ordered Mg3Sb1.5As0.5 (Cm, #8); PBEsol; average distance d_avg from Sb to the 7 nearest atoms: 2.931 angstrom; average distance d_avg from As to the 7 nearest atoms: 2.833 angstrom
Al3NiPt (P3m1, #156); RPBE; N(E) within ~0.2 eV of E_F: 0.208 states/eV per atom
sphalerite-type CdTe, -2.4% biaxial strain in the (001) plane; PET-OMAD-S (machine-learned potential); V/N: 34 Å^3/atom [experiment: unstrained CdTe (F-43m): volume 34.01 Å³/atom (diffraction)]
CuNiRu (P3m1, #156); r2SCAN; orientationally averaged ρλ figure of merit: 6.199 10⁻¹⁶ Ω m²; resistivity–mean free path product in the basal plane: 5.380 10⁻¹⁶ Ω m²; ρ × λ parallel to the c axis: 8.916 10⁻¹⁶ Ω m²; isotropic Poisson ratio (VRH): 0.311; speed of sound (longitudinal, polycrystalline): 5.909 km/s; transverse elastic wave velocity in the polycrystal: 3.095 km/s
S2TlV2 (I4/mmm, #139); PET-OMAD-S (machine-learned potential) (remark: doubtful: the cell is unstable against strain in DFT); C11: 59.52 GPa; C12: 121.2 GPa; C13: 34.79 GPa; C33: 45.37 GPa; C44: 21.07 GPa
Cu3Pt (Pm-3m, #221), at 1.5 GPa; PBE; V/N: 13 Å^3/atom
CNbTa (P3m1, #156); LDA; V/N: 14 Å^3/atom
BN (F-43m, #216), at 4 GPa; PBE; V/N: 6 Å^3/atom [experiment: BN (F-43m) at ambient pressure: volume 5.91 Å³/atom (diffraction)]
tetragonal H2Ti, at 5 GPa; PBEsol; V/N: 7 Å^3/atom [experiment: H2Ti (I4/mmm) at ambient pressure: volume 7.25 Å³/atom (diffraction)]
Si2Sr (P-3m1, #164); PET-OMat-S (machine-learned potential); lowest zone-center optical phonon frequency (negative if imaginary): 152.9 cm^-1
CNNbTi (P4/mmm, #123); PBEsol; bulk elastic modulus: 308 GPa
α-B, -3% biaxial strain in the (0001) plane; r2SCAN+rVV10; reciprocal of the direction-averaged inverse hole effective mass: 0.239 mₑ; strain energy E_s: 25.71 meV/atom; avg. in-plane stress (+ = tension): -20.05 GPa [experiment: unstrained B (β-rhombohedral, R-3m): hole mass 1.8 m_e]
AlBP2 (P-4m2, #115), at 5 GPa; PET-OMAD-S (machine-learned potential); V/N: 15 Å^3/atom
Janus SSeSn (P3m1, #156), +3% biaxial strain in the (0001) plane, other dimensions held; LDA; computed bandgap energy: 0.5 eV [experiment: SSeSn (alloy, P-3m1): band gap 1.59 eV (nanostructure, diffuse reflectance)]
B3 OZn, -3% uniaxial strain along [111]; PBEsol on HSE06 bands+SOC; isotropically averaged electron mobility μ_e at 300 K: 302.6 cm²/Vs; μ_e along the stress axis at 300 K: 271.4 cm²/Vs; average μ_e perpendicular to the stress direction at T = 300 K: 318.2 cm²/Vs [experiment: unstrained OZn (zincite, P63mc): electron mobility 200 cm²/(V s) (lattice mobility)]
Br6Cs2NaY (Fm-3m, #225), on the lattice of Cs2NaYCl6; TASK (remark: doubtful); reciprocal of the direction-averaged inverse hole effective mass: 1.204 mₑ
HgMg2S3 (P3m1, #156); PET-OMAD-S (machine-learned potential); bulk elastic modulus: 57 GPa
θ-Al2Cu (I4/mcm), at 1.5 GPa; PBEsol; C33: 205.2 GPa; C44: 30.20 GPa; isotropic Poisson ratio (VRH): 0.327; speed of sound (longitudinal, polycrystalline): 6.209 km/s; transverse elastic wave velocity in the polycrystal: 3.149 km/s; Debye temperature Θ_D from the average sound velocity: 433.0 K [experiment: Al2Cu (I4/mcm) at ambient pressure: Poisson's ratio 0.34, Debye temperature 402 K (single crystal, from elastic constants, pulse-echo-overlap elastic constants at 4.2 K)]
K2S (Fm-3m, #225); PET-OMat-S (machine-learned potential); isotropic average of the lattice thermal conductivity tensor at 300 K: 2.957 W m⁻¹ K⁻¹; isotopically pure lattice thermal conductivity κ_pure at 300 K, averaged over x, y and z: 2.975 W m⁻¹ K⁻¹
Mo3Si (Pm-3n, #223), on the lattice of V3Si; LDA; N(E) within ~0.2 eV of E_F: 0.425 states/eV per atom
Al (Fm-3m, #225), -1.5% biaxial strain in the (001) plane; PBEsol (remark: doubtful: the k-mesh, or the interpolation on it, may be too coarse); V/N: 16 Å^3/atom [experiment: unstrained Al (Fm-3m): volume 16.60 Å³/atom (diffraction)]
cubic Laves phase LaPt2; PBE; V/N: 20 Å^3/atom [experiment: volume 19.43 Å³/atom (diffraction)]
ordered Al0.75Ga0.25N (P-4m2, #115); LDA; V/N: 11 Å^3/atom
NaCl-type SSr, -1% uniaxial strain along [001]; PW91 (remark: doubtful); effective mass of electrons: 0.41 mₑ